Computed values

PET-OMat-S (machine-learned potential) predicts that K3Co2Cl7 (space group I4/mmm) has a V/N of 25.6 Å³/atom.
PBE gives wurtzite gallium(III) phosphide (ε_biax = -0.8% in the (10-10) plane) a c-axis lattice parameter of 6.343 Å, a ρ_calc of 4.060 g cm⁻³, an average nearest-neighbor distance ⟨dNN⟩ of 2.370 Å, a smallest first-neighbour distance of gallium of 2.370 Å, a distance from gallium to the furthest atom in its first coordination sphere of 2.378 Å and a lattice strain Δd/d0 of the (10-10) planes of 0.420 %. Measurements on GaP (P63mc) find a = 3.842, c = 6.335 Å (nanostructure, synchrotron X-ray diffraction). Measurements on unstrained GaP (zincblende, F-43m) find a density of 4.13 g/cm³ (300 K).